Computed values

* CaPb₂S₃ (P3̄m1, no. 164), fixed CaSn₂S₃ cell: SevenNet-0 (machine-learned potential) shear modulus (VRH average) 28.09 GPa, Young's modulus (Voigt–Reuss–Hill average) 73.42 GPa, elastic constant C11 97.27 GPa, elastic constant C12 38.72 GPa, elastic constant C13 52.21 GPa, elastic constant C33 89.42 GPa
* VCo₃B₂ (P6/mmm, no. 191): r2SCAN unit cell dimension a 4.737 Å, c-axis lattice parameter 2.874 Å, density ρ 7.415 g/cm^3, avg. NN distance rNN 2.109 Å
* Sc₆Co₂Ru₃ (Immm, no. 71): SevenNet-l3i5 (machine-learned potential) mean atomic volume 17.7 A^3/atom
* TiSe2, sheet: r2SCAN+SOC (remark: doubtful) electron work function 5.40 eV
* Ta₅C₃Sb₂ (R3̄m, no. 166): PET-OMat-S (machine-learned potential) elastic constant C44 84.97 GPa, isotropic Poisson ratio (VRH) 0.322, polycrystalline longitudinal elastic wave velocity vl 4.766 km/s, polycrystalline shear wave velocity 2.440 km/s, Debye temperature from elastic constants 330.7 K
* Li4Ba2SrCaBi4 (C2/m): AM05 (remark: doubtful: it includes the strain energy of another functional's geometry) heat of formation -0.89 eV/atom
* Cs₂NiH₄ (I4/mmm, no. 139): HSE06 (remark: doubtful: it includes the strain energy of another functional's geometry) heat of formation -0.27 eV/atom
* CrRh₂Pb (I4/mmm, no. 139), (001) biaxial strain, ε = -1%: PBEsol density of electronic states g(E) within roughly 0.4 eV on either side of the Fermi level 0.580 states/eV per atom, maximum local spin moment 2.742 μB, energy relative to the unstrained structure 2.073 meV atom⁻¹, average in-plane stress (tensile positive) -2.321 GPa
* ZnInPSe (R3m, no. 160): PBEsol elastic constant C33 118.7 GPa, elastic constant C44 25.33 GPa, isotropic Poisson ratio (VRH) 0.303, polycrystalline longitudinal elastic wave velocity vl 4.565 km/s, polycrystalline shear wave velocity 2.427 km/s, Debye temperature from elastic constants 280.0 K
* GeClBr (C2/m, no. 12): r2SCAN+rVV10 CBM effective mass 0.46 m_e
* A15 Nb₃Si, (001) biaxial strain, ε = -1.5%: LDA density of electronic states g(E) within roughly 0.2 eV on either side of the Fermi level 1.204 states/eV per atom
* Ta₄Fe₃ (P6/mmm, no. 191): MACE-MPA-0 (machine-learned potential) elastic constant C44 69.82 GPa, isotropic Poisson ratio (VRH) 0.326, polycrystalline longitudinal elastic wave velocity vl 4.706 km/s, polycrystalline shear wave velocity 2.390 km/s, Debye temperature from elastic constants 323.5 K
* W₅Co (Cmmm, no. 65), under uniaxial strain of -2.25% in the [100] direction: EAM (force field) mean atomic volume 15.3 A^3/atom
* SrMg₅Sn₂O (Cm, no. 8): rMS-RPBEl heat of formation -0.61 eV/atom
* Zr₃Si₅C₈ (P3m1, no. 156): r2SCAN (remark: doubtful: the gap is so narrow that the bands may be inverted) CBM effective mass 0.26 m_e
* Ga2AlB2As5 (Cm), -0.5% biaxial strain in the (010) plane: HSE06 theoretical band-gap energy 1.21 eV
* Cl (chlorine) (Cmce, no. 64), P = 1.5 GPa: HSE06+D3 mean atomic volume 26.0 A^3/atom; vs measured: Cl (Cmce) at ambient pressure: volume 28.35 Å³/atom (100 K, diffraction)
* C₆H₈Br₂N₂Ni (P2/c, no. 13): rVV10 mean atomic volume 11.9 A^3/atom
* CCl₄ (tetrachloromethane) (Fdd2, no. 43): DD-PBE0 theoretical lowest direct bandgap 8.004 eV
* BrI (Cmcm, no. 63), relaxed from Cmcm: rev-vdW-DF2 c-axis lattice parameter 8.764 Å, density ρ 4.664 g/cm^3, avg. NN distance rNN 2.775 Å, min. NN distance for I 2.775 Å; vs measured: BrI (Cmc21): density 4.4157 g/cm³ (273 K)
* Pb3ZnTe4 (R-3m): PBEsol shear modulus (VRH average) 10.42 GPa, Young's modulus (Voigt–Reuss–Hill average) 29.16 GPa, elastic constant C11 57.63 GPa, elastic constant C12 45.34 GPa, elastic constant C13 39.49 GPa, elastic constant C33 69.68 GPa
* UAsSe (P4/nmm, no. 129): rVV10 mean atomic volume 23.5 A^3/atom; vs measured: volume 22.11 Å³/atom (diffraction)
* Zr₃V₂C₃N₂ (I4/mmm, no. 139): PBEsol (remark: without LO-TO splitting) highest Γ-point phonon frequency 716 cm-1
* PdF2-type cobalt difluoride, up-up-down-down magnetic structure: r2SCAN maximum local spin moment 2.677 μB; vs measured: CoF2 (rutile, P42/mnm): ordered moment 2.57 μB (powder, for Co, neutron diffraction)